{"formula": "hexagonal Al₂Ti", "sg": "P6₂22", "xc": "LDA", "average volume per atom [A^3/atom]": 16.1, "measured": "Al2Ti (Cmmm): volume = 16.09 Å³/atom (diffraction)"}